revPBE+D3(BJ) run on AgP2BiSe6, sheet, in-plane strain: -1.5%, biaxial finished: hole mass (harmonic mean over directions) = 1.203 m_e
PET-OMat-S+D3(BJ) (machine-learned potential) run on ScSb3Se2Te4 (Pm) finished: bulk modulus = 37 GPa
HSE06@PBE run on beta-lutetium pyrosilicate finished: calculated smallest direct gap = 6.667 eV; vs expt.: optical gap = 7.15 eV (10 K, exciton peak in synchrotron VUV luminescence excitation)
PET-MAD-S 1.6 (machine-learned potential) run on hexagonal ordered Ba0.5Sr0.5Pt5 (P6/mmm), +2% isotropic strain within the (0001) plane finished: volume = 19 Å³ per atom
SCAN run on monoclinic PtIr3GeSi3 (Pm) (remark: doubtful: it includes the strain energy of another functional's geometry) finished: formation energy = -0.7 eV per atom
DFT-PBEsol run on tetragonal Ba2MnFeO6 (P4/mmm) finished: volume = 12 Å³ per atom
HSEsol run on tetragonal ordered NaMnAs0.5Sb0.5 (P4mm), -2.25% isotropic strain within the (001) plane finished: largest spin moment on one atom = 4.082 μB
DFT-PBEsol run on Ba2NbZrO6 (P4/mmm) (remark: without LO-TO splitting) finished: highest zone-center phonon = 657 cm⁻¹
DFT-PBEsol run on orthorhombic ordered Sn0.2Si0.8C (Imm2), -0.5% isotropic strain within the (001) plane finished: lowest optical phonon at the zone centre (negative if imaginary) = 148.8 cm⁻¹
AM05 run on tetragonal ordered Na0.5Li0.5LuO2 (I-4m2) finished: hole mass (harmonic mean over directions) = 0.852 m_e
DFT-PBEsol run on rhombohedral SnZrO3 (R3m), -0.5% isotropic strain within the (0001) plane finished: lattice constant a = 5.855 Å, lattice constant c = 7.276 Å, density = 5.948 g/cm³, mean distance to the nearest neighbour = 2.061 Å, shortest distance from O to its first shell of neighbours = 2.019 Å, longest distance from O to its first shell of neighbours = 2.228 Å
SevenNet-l3i5 (machine-learned potential) run on zinc telluride (ZnTe) finished: volume = 30 Å³ per atom; vs expt.: volume = 28.22 Å³/atom (diffraction)
DFT-PBE run on trigonal nickel(III) phosphate (NiPO4) (P3121) finished: density = 3.087 g/cm³, mean distance to the nearest neighbour = 1.601 Å, lattice constant a = 5.021 Å, lattice constant c = 11.36 Å, mean distance from the Ni site to its 4 nearest neighbours = 1.864 Å
DFT-PBEsol run on hexagonal hafnium nitride (HfN) (P63/mmc), -3% (0001) biaxial strain, out-of-plane dimension fixed finished: density of states within about 0.2 eV of the Fermi level = 0.268 states/eV per atom
SevenNet-l3i5 (machine-learned potential) run on orthorhombic chromium(II) orthosilicate (Cr2SiO4) (Fddd), [001] axis strained uniaxially by -3% finished: volume = 11 Å³ per atom; vs expt.: unstrained Cr2SiO4 (Fddd): volume = 10.89 Å³/atom (diffraction)
PET-OMat-S (machine-learned potential) run on trigonal SnReS4 (P3m1) (remark: doubtful: it includes the strain energy of another functional's geometry) finished: formation energy = -0.2 eV per atom
rSCAN run on rhombohedral KS3Cl (R3m) finished: calculated smallest direct gap = 1.766 eV
DFT-PBEsol run on orthorhombic K5AuO2I2 (Pbam) (remark: doubtful: the result may have an error that comes from the set-up or the analysis) finished: hole mass (harmonic mean over directions) = 6.684 m_e
MACE-MPA-0 (machine-learned potential) run on Si2GeP4 (P21/m) finished: volume = 22 Å³ per atom
HSE06@PBE run on orthorhombic ordered Ge0.5Si0.5O2 (Cmmm), +1% isotropic strain within the (001) plane finished: calculated smallest direct gap = 4.911 eV
DFT-HSE06 run on cubic perovskite barium titanate finished: calculated band gap = 3.0 eV; vs expt.: band gap = 3.41 eV (thermal gap from high-temperature equilibrium conductivity (above 600 C), conductivity minimum vs PO2)
PET-OMAD-S (machine-learned potential) run on monoclinic ordered Sn0.5Si0.5O2 (P21/c), uniaxial [100] strain of +2%, laterally clamped finished: energy relative to the unstrained cell = 4.247 meV/atom, uniaxial stress, positive in tension = 6.813 GPa
DFT-PBEsol run on CaCd2As2 (P-3m1) finished: volume = 24 Å³ per atom; vs expt.: volume = 23.99 Å³/atom (diffraction)
MACE-MPA-0 (machine-learned potential) run on cubic BaSnSO6 (F-43m) finished: volume = 13 Å³ per atom
DFT-PBE run on tetragonal aluminum tantalate (AlTaO4) (P-4m2) finished: volume = 10 Å³ per atom; vs expt.: AlTaO4 (C2/m): volume = 11.73 Å³/atom (diffraction)
PBE+D3 run on orthorhombic AuTe2I (Pmma) (remark: doubtful) finished: density of states within about 0.2 eV of the Fermi level = 0.114 states/eV per atom
PBEsol+D3 run on tetragonal ordered Rb2K0.5Na0.5AuO (P4/mmm), -1.5% isotropic strain within the (001) plane finished: energy relative to the unstrained cell = 2.267 meV/atom, mean in-plane stress, positive in tension = -0.899 GPa
DFT-r2SCAN run on trigonal Mg2Cd4S3Se3 (P3m1), at 6 GPa finished: calculated band gap = 1.7 eV
optB88-vdW run on AlSe (C2/m) finished: lowest optical phonon at the zone centre (negative if imaginary) = 112.2 cm⁻¹
DFT-PBE run on orthorhombic ZnZr2NiIn (Cmmm), at 10 GPa finished: longest distance from Zr to its first shell of neighbours = 2.756 Å, change in volume = -7.312 %
BLYP run on HfSe2, sheet, +1% biaxial strain in its plane finished: calculated smallest direct gap = 1.236 eV
DFT-PBE run on monoclinic Sn4Ge3 (C2/m) finished: density of states within about 0.2 eV of the Fermi level = 0.468 states/eV per atom